La₄O₄(PO₄)Cl (Pmn2₁) was studied in DFT-r2SCAN, where its energy offset between the first and second valence bands equals 0.00 eV.
La3ZnSn (C2/m) was studied in DFT-r2SCAN, where its calculated bandgap equals 0.00 eV.
Within DFT-r2SCAN, Ba₂V₄Te₃O₁₈ (C2/c) is found to have an effective electron mass at 17° to the a direction of 7.1 m₀, an electron effective mass at 17° from c* of 14 m₀ and an electron effective mass along b of 47 m₀.
Dion–Jacobson layered perovskite RbNaCa₂Nb₄O₁₃ was studied in DFT-r2SCAN, where its NN Nb–O separation equals 1.77 Å, its NN Ca–O separation equals 2.52 Å, its NN Na–O separation equals 2.77 Å and its NN Rb–O separation equals 3.16 Å.
Within DFT-r2SCAN, Mg₃Ag₂Ga₄ (C2/m) is found to have a hyperbolic spectral bandwidth Δ(ħω) of 0.00 eV and a mean imaginary part of the interband dielectric function from 800 to 2500 nm of 52.
In experiments on CuInSe2 (I-42d), the longitudinal speed of sound is 4.143 km/s (polycrystal, 295 K, ultrasonic pulse-echo) and the mean speed of sound is 2.229 km/s (polycrystal, 295 K, ultrasonic pulse-echo). In experiments on CuInSe2 (chalcopyrite, I-42d), the Debye temperature is 221.9 K. In experiments on CuInSe2 (diamond-like, I-42d), the transverse speed of sound is 2.1 km/s (literature experiment). CuInSe2 (P3m1) was studied in r2SCAN+rVV10, where its bulk/shear modulus ratio equals 3.30, its longitudinal sound velocity v_L equals 3.83 km/s, its shear wave velocity equals 1.78 km/s, its Debye sound velocity v_D equals 2.00 km/s, its Debye temperature θ_D equals 206 K and its κ_min equals 0.49 W/m-K.
Experiment gives FeAl3 (C2/m) a Young's modulus of 136 GPa and a density of 3.896 g/cm³. FeAl3 (Cmcm) was studied in DFT-r2SCAN, where its shear modulus G equals 82.9 GPa, its modulus of elasticity in tension equals 200 GPa, its Poisson coefficient equals 0.20, its density equals 4.04 g cm⁻³, its inverse volume compressibility equals 109 GPa and its universal anisotropy index A^U equals 0.55.
Sr8Bi5Sb (I-4) was studied in r2SCAN+rVV10, where its average partial charge on strontium by Bader partitioning equals 1.36 e, its average partial charge on bismuth by Bader partitioning equals -1.79 e and its average partial charge on antimony by Bader partitioning equals -1.91 e.
Within DFT-r2SCAN, LaMnAgGe₂ (I4̄m2) is found to have a net magnetization of 0.82 μB per atom.
Within DFT-HSE06, BaAu₆Sn₂ (P4/mmm) is found to have a calculated bandgap of 0.00 eV.
Y2TiIr4Ge3 (P-4m2) was studied in DFT-r2SCAN, where its V/N equals 17.9 A^3/atom.
C₁₄H₁₀O₂N₄ (P1̄) was studied in r2SCAN+rVV10, where its energy offset between the first and second valence bands equals 0.12 eV.